{"compound": "Hg5SSeTe3", "space_group": "R3m", "system": "+1.6% biaxial strain in the (0001) plane", "method": "Stillinger-Weber (force field)", "mean atomic volume [Å³/atom]": 31}
{"compound": "MAX-phase V2GaC", "method": "LDA", "mean atomic volume [Å³/atom]": 11}
{"compound": "B-type Y2O3", "system": "pressure: 10 GPa", "method": "SevenNet-0 (machine-learned potential)", "mean atomic volume [Å³/atom]": 13, "measured": "Y2O3 (Ia-3) at ambient pressure: volume = 14.91 Å³/atom (diffraction)"}
{"compound": "MgCu2GeSe4", "space_group": "I-4", "method": "r2SCAN", "mean atomic volume [Å³/atom]": 23}
{"compound": "GeSe2", "space_group": "C2/c", "method": "CHGNet 0.3.0+D3(BJ) (machine-learned potential)", "mean atomic volume [Å³/atom]": 26}
{"compound": "triclinic C4H5NO4S", "space_group": "P-1", "method": "rVV10", "mean atomic volume [Å³/atom]": 10, "measured": "volume = 10.29 Å³/atom (150 K, diffraction)"}
{"compound": "monoclinic Ni6Cu2SnPb11", "space_group": "Pm", "method": "r2SCAN", "mean atomic volume [Å³/atom]": 21}
{"compound": "LaAu4Ag", "space_group": "F-43m", "method": "OFR2", "mean atomic volume [Å³/atom]": 20}
{"compound": "tetragonal La3AuN3", "space_group": "P4/mmm", "system": "+1.5% axial strain in the [100] direction", "method": "r2SCAN+SOC", "mean atomic volume [Å³/atom]": 19}
{"compound": "rhombohedral Na4HgP2", "space_group": "R-3m", "method": "r2SCAN", "mean atomic volume [Å³/atom]": 26, "measured": "volume = 26.32 Å³/atom (diffraction)"}
{"compound": "monoclinic Zr3Ir2Si4", "space_group": "C2/m", "method": "PET-OMat-S (machine-learned potential)", "mean atomic volume [Å³/atom]": 17}
{"compound": "InGaSe2", "space_group": "P3m1", "method": "LDA", "mean atomic volume [Å³/atom]": 26}